Simulation summary

[PET-MAD-S 1.6 (machine-learned potential)] tetragonal HfTiZn2 (space group P4mm): bulk modulus K = 95 GPa
[PBEsol] ScAl5N6 (space group P3m1), +3% biaxial strain in the (0001) plane: strain energy Es = 21.14 meV per atom, average in-plane stress (σxx + σyy)/2 (tensile > 0) = 9.735 GPa
[r2SCAN] tetragonal LiAgGa2Te4 (space group I-4), +3.6% strain along [110], no Poisson relaxation: lowest zone-center optical phonon frequency (negative if imaginary) = 38.75 cm^-1
[HSE06] cubic Cs2NaZnF6 (space group Fm-3m), at a pressure of 8 GPa: V/N = 14.7 A^3/atom
[SCAN0] tetragonal SrC2, (001) plane strained biaxially by -3%: theoretical VBM–CBM gap = 3.68 eV
[AM05] trigonal ZnSiN2 (space group P3m1): hole effective mass mh* harmonically averaged over directions = 0.665 m_e
[PET-MAD-S 1.6 (machine-learned potential)] orthorhombic Ba2Sr2ZnCd (space group Amm2): formation energy from the elements = -0.18 eV per atom
[PET-OMAD-S (machine-learned potential)] tetragonal Ag2CuSiTe4 (space group I-42m), uniaxially strained by +3% along [001] (remark: without LO-TO splitting): highest-frequency Γ mode without LO–TO splitting = 324 cm^-1
[MS0] monoclinic ZrNbSe4 (space group P2/m): DOS within ~0.2 eV of EF = 0.415 states/eV per atom
[mBJ] scheelite CaWO4, (001) plane strained biaxially by -0.75%: theoretical smallest direct gap = 5.196 eV
[PBEsol] rhombohedral LiClF2 (space group R-3m) (remark: doubtful: the cell is unstable against strain in DFT): second-order elastic constant C11 = 49.70 GPa, second-order elastic constant C12 = 21.01 GPa, second-order elastic constant C13 = 24.74 GPa, second-order elastic constant C33 = 147.2 GPa, second-order elastic constant C44 = -8.74 GPa
[r2SCAN] L12 TiIr3, at a pressure of 10 GPa: lowest zone-center optical phonon frequency (negative if imaginary) = 139.4 cm^-1
[SOGGA11] BNbO4 (space group F-43m): formation energy from the elements = -2.50 eV per atom
[r2SCAN] tetragonal Mg2CdHgTe4 (space group I-4): conduction-band effective mass = 0.15 m_e
[r²SCAN+rVV10] orthorhombic TaIr (space group Cmcm): DOS within ~0.2 eV of EF = 0.535 states/eV per atom, average vF = 4.161 10⁵ m/s
[PBEsol] NiGa2Se4 (space group P-42m): V/N = 22.4 A^3/atom
[GFN1-xTB (tight binding)] NbTiMoS6 (space group P3m1) (remark: doubtful: it relaxed to a cell whose proportions differ from the given one's by over 8%): DOS within ~0.2 eV of EF = 0.848 states/eV per atom
[WC] cubic LaPtCu4 (space group F-43m): theoretical VBM–CBM gap = 0.00 eV
[AM05] cubic LaCd2 (space group Fd-3m): V/N = 25.1 A^3/atom
[r2SCAN] Tl7Sn3 (space group C2/m) (remark: without LO-TO splitting): highest-frequency Γ mode without LO–TO splitting = 94 cm^-1
[WC] Lu4SnC2P (space group P-6m2): DOS within ~0.2 eV of EF = 0.259 states/eV per atom
[PET-OMat-S+D3(BJ) (machine-learned potential)] monoclinic C2H3AgClN (space group P21/m), at a pressure of 4.5 GPa: V/N = 11.0 A^3/atom
[PBEsol] Ni2SiO4 (space group Fd-3m), +1.6% biaxial strain in the (110) plane, other dimensions held: largest atomic spin magnetic moment = 1.583 μ_B, strain energy Es = 7.111 meV per atom, average in-plane stress (σxx + σyy)/2 (tensile > 0) = 7.456 GPa; vs experiment: unstrained Ni2SiO4 (Pnma): ordered moment = 2.08 μB (for Ni, 2 K, neutron powder diffraction)
[r2SCAN] trigonal TiZrC (space group P3m1): product of resistivity and electron mean free path in the ab plane = 13.76 10⁻¹⁶ Ω m², ρλ figure of merit for c-axis transport = 33.14 10⁻¹⁶ Ω m²
[RPA@r²SCAN] tetragonal ZnTaN2 (space group P4/mmm): formation energy from the elements = -0.56 eV per atom
[PBEsol] orthorhombic In3GaSbAs3 (space group Amm2): V/N = 28.3 A^3/atom
[rev-vdW-DF2] Sr2Cu (space group Fm-3m): Poisson's ratio (Voigt–Reuss–Hill average) = 0.390
[HSE06+BSE] alpha-CaF2: Eb^exc of the direct-exciton ground state = 1.317 eV, optical gap (lowest bright exciton) = 8.383 eV, n(589 nm) with excitonic effects = 1.573; vs experiment: exciton binding energy = 1 eV (single crystal, from exciton peak to conduction band bottom, spectra accuracy about 0.6 eV, X-ray emission/quantum yield spectra), refractive index = 1.43 (fluorite, at 1000 nm)
[HSE06] ZrHfRu (space group I4mm) (remark: doubtful: it includes the strain energy of another functional's geometry): formation energy from the elements = -0.55 eV per atom
[rev-vdW-DF2] orthorhombic IrNiSi2 (space group Pmc21): V/N = 13.3 A^3/atom
[HISS] tetragonal CsRb2MnO4 (space group I-4) (remark: doubtful): hole effective mass mh* harmonically averaged over directions = 4.474 m_e
[HSE06] tetragonal LaMn2Si2 (space group I4/mmm): total magnetic moment per atom = 1.64 μB/atom; vs experiment: saturation moment per atom = 0.616 μB (ThCr2Si2 type, powder, 4.2 K, at 20 kOe, Faraday method)